DFT results

Compound & Symmetry & Case & Method & Remark & Result & experimental value \\
\hline
cubic Ra$_{2}$ZrSnO$_{6}$ & Fm-3m & rubidium at the radium position, 1 in 8 & DFT (PBEsol) & - & substitution energy 4.2 eV & - \\
tetragonal VMoO$_{5}$ & P4/n & - & LDA+U & - & electronic DOS in a window of about ±0.4 eV centered on the Fermi energy 0.008 states/eV per atom; highest spin magnetic moment among all atomic sites 0.945 μB & ordered moment 0.41 μB (for V, 2 K, neutron powder diffraction) \\
CoMn2TiO6 & R3 & Mg substituting for Mn (site 1 of 2), 1 in 8 & DFT (r2SCAN) & - & net magnetic moment of the simulation cell (spin only) 19 μB; highest spin magnetic moment among all atomic sites 4.329 μB & - \\
orthorhombic SrAu$_{2}$SiSe$_{4}$ & I222 & - & WC & doubtful: it includes the strain energy of another functional's geometry & heat of formation -0.7 eV per atom & - \\
orthorhombic PtNi$_{5}$Al$_{6}$ & Cmmm & neutral nickel vacancy (site 2 of 3), 36-atom cell & DFT (PBEsol) & - & electronic DOS in a window of about ±0.4 eV centered on the Fermi energy 0.417 states/eV per atom & - \\
HoMn2Si2 & I4/mmm & - & rev-vdW-DF2+U & - & electronic DOS in a window of about ±0.2 eV centered on the Fermi energy 0.523 states/eV per atom; spin polarisation of the electronic states near the Fermi level -4.83 %; highest spin magnetic moment among all atomic sites 3.932 μB & - \\
cubic NbNiSn(110) surface & F-43m & 10.5 Å film & DFT (r2SCAN) & - & ⟨d$_{NN}$⟩ 2.526 Å; film thickness measured between the outermost atomic centers 8.953 Å; shortest interatomic contact 2.409 Å & - \\
monoclinic ordered Mg$_{0.5}$Cd$_{0.5}$Se$_{0.75}$Te$_{0.25}$ & Cm & - & GW (G₀W₀@PBE) & - & computed maximum gap around the Fermi energy 1.914 eV; computed occupied-unoccupied gap 1.914 eV & - \\
rock-salt SnTe & Fm-3m & niobium at the tin position, 1 in 16 & DFT (PBEsol) & - & substitution energy 1.6 eV & - \\
alpha-Nb$_{2}$C & Pnma & tantalum at the niobium position (site 2 of 2), 1 in 16 & DFT (r2SCAN) & - & substitution energy -0.1 eV & - \\
orthorhombic Mg$_{2}$ZrIr$_{3}$(010) surface & Cmmm & 20.1 Å film & hybrid DFT (HSE06) & - & workfunction 4.4 eV & - \\
Sr4FeSbO8 & Cmmm & neutral Sr vacancy (site 2 of 2), 28-atom cell, from the pure elements & DFT (PBEsol) & not the ground state & formation enthalpy 5.4 eV & - \\
spinel Mg$_{2}$VO$_{4}$ & - & bromine at the oxygen position, 1 in 16 & PBEsol+U & - & electronic DOS in a window of about ±0.4 eV centered on the Fermi energy 0.072 states/eV per atom; spin polarisation of the electronic states near the Fermi level 99.72 %; net magnetic moment of the simulation cell (spin only) 5 μB; highest spin magnetic moment among all atomic sites 1.754 μB & - \\
Y3In3Se2S4 & P1 & - & vdW-DF3-opt2 & doubtful & conduction-band effective mass 0.46 m_0 & - \\
fcc Cu & - & substitutional beryllium atom, 6.25% Be & DFT (r2SCAN) & - & unit-cell edge length a 3.558 Å; average distance from the impurity site to the 12 nearest atoms 2.488 Å; ΔV$_{atom}$/V$_{atom}$ -1.502 % & - \\
orthorhombic Y$_{6}$Bi$_{2}$SbO$_{6}$ & Fmmm & - & DFT (PBEsol) & doubtful: it relaxed to a cell whose proportions differ from the given one's by over 8% & cell volume per atom 19 Å³ per atom & - \\
rock-salt CeN(110) surface & - & 5.3 Å film & DFT (r2SCAN) & doubtful: two programs disagree under PBEsol & electronic DOS in a window of about ±0.2 eV centered on the Fermi energy 2.372 states/eV per atom & - \\
monoclinic ScClI$_{2}$ & C2/m & 2D sheet, 1 layer & r²SCAN+D3(BJ) & - & computed minimum direct band gap 2.619 eV & - \\
Au3Zn2Cu6 & C2/m & - & hybrid DFT (HSE06) & - & heat of formation -0.1 eV per atom & - \\
monoclinic ZnWO$_{4}$ & P2/c & silicon at the oxygen position (3-fold site), 1 in 16 & DFT-LDA & doubtful & computed maximum gap around the Fermi energy 1.439 eV & - \\
Zr5Co2Ga & I4/mcm & Sn substituting for Ga, 1 in 4 & DFT (r2SCAN) & - & substitution energy 0.0 eV & - \\
monoclinic LaNiO$_{3}$(010) surface & C2/c & 5.4 Å film & DFT (r2SCAN) & - & magnetic moment per atom 0.2 Bohr magnetons per atom & - \\
Rb3K2AuBi2 & R-3m & - & GW (G₀W₀@r²SCAN) & - & computed maximum gap around the Fermi energy 0.897 eV; computed occupied-unoccupied gap 0.897 eV & - \\
Ti$_{2}$GaC MAX phase & P6$_{3}$/mmc & - & HSEsol & - & electronic DOS in a window of about ±0.4 eV centered on the Fermi energy 0.270 states/eV per atom & - \\
KNaHg2Br6 & R-3 & neutral Na vacancy, 40-atom cell, from the pure elements & DFT (r2SCAN) & - & formation enthalpy 4.6 eV & - \\
tetragonal Mg$_{9}$In$_{2}$Sn & P4/mmm & neutral nitrogen interstitial, 24-atom cell, from the pure elements & rev-vdW-DF2 & doubtful: it includes the strain energy of another functional's geometry & formation enthalpy -2.0 eV & - \\
Pt5Ni4 & I4/mmm & - & PET-OMat-S (machine-learned potential) & - & bulk modulus B 216 GPa & - \\
ringwoodite (Mg$_{2}$SiO$_{4}$) & - & cobalt at the silicon position, 1 in 8 & DFT (PBEsol) & - & net magnetic moment of the simulation cell (spin only) 5 μB; highest spin magnetic moment among all atomic sites 2.975 μB & - \\
monoclinic Tl$_{3}$SeF(010) surface & P2$_{1}$/m & 4.2 Å film & DFT (r2SCAN) & - & computed minimum direct band gap 2.321 eV & - \\
monoclinic In$_{3}$Ga$_{4}$PAs$_{6}$ & Cm & - & DFT-LDA & doubtful: it includes the strain energy of another functional's geometry & heat of formation -0.3 eV per atom & - \\
tetragonal WV$_{2}$O$_{6}$ & P4$_{2}$/mnm & - & hybrid DFT (HSE06) & - & highest spin magnetic moment among all atomic sites 1.627 μB & ordered moment 0.9 μB (for V, neutron powder diffraction) \\
monoclinic ordered Sn$_{0.4375}$Si$_{0.5625}$ & Cm & neutral silicon vacancy (site 4 of 9), 48-atom cell & DFT (r2SCAN) & doubtful: a label or description may not fit the structure that was computed & avg. 1NN radial relaxation around the defect (+ outward, − inward) -0.456 Å & - \\